When La$_3$GdPt$_4$Bi$_4$ (P$\bar{4}$3m, no. 215) (+1.5% uniaxial strain along [001], other dimensions held) is calculated with DFT (PBE), the maximum spin magnetic moment on a single atom is 6.957 Bohr magnetons, the energy relative to the unstrained structure is 2.543 meV per atom and the uniaxial stress (tension positive) is 1.914 GPa.
When SrLaFeO$_4$ (Cmcm, no. 63) is calculated with PBE+U, the maximum spin magnetic moment on a single atom is 4.180 Bohr magnetons. Measurements on SrLaFeO4 (K2NiF4 type, I4/mmm) find an ordered moment of 4.96 μB (single crystal, for Fe).
We ran DFT (PBE) on Ba$_2$CrSi$_3$ (Pnma, no. 62) and found that its maximum spin magnetic moment on a single atom is 3.060 Bohr magnetons.
We ran rSCAN on FeCl$_2$ (C2/m, no. 12) (remark: not the ground state) and found that its maximum spin magnetic moment on a single atom is 3.585 Bohr magnetons. As measured, FeCl2 (R-3m) has an ordered moment of 4.5 μB (for Fe).
We ran RPBE on LaBiFe$_2$O$_6$ (R3, no. 146) and found that its maximum spin magnetic moment on a single atom is 3.763 Bohr magnetons.
When VCr$_2$Re$_9$B$_4$ (Amm2, no. 38) is calculated with DFT (PBE), the maximum spin magnetic moment on a single atom is 0.000 Bohr magnetons.
When Sc2Cr2Fe2O9 (Pbam) is calculated with PBE+U, the maximum spin magnetic moment on a single atom is 4.240 Bohr magnetons.
We ran r2SCAN meta-GGA on AgZnVF6 (P-31c) and found that its maximum spin magnetic moment on a single atom is 1.850 Bohr magnetons.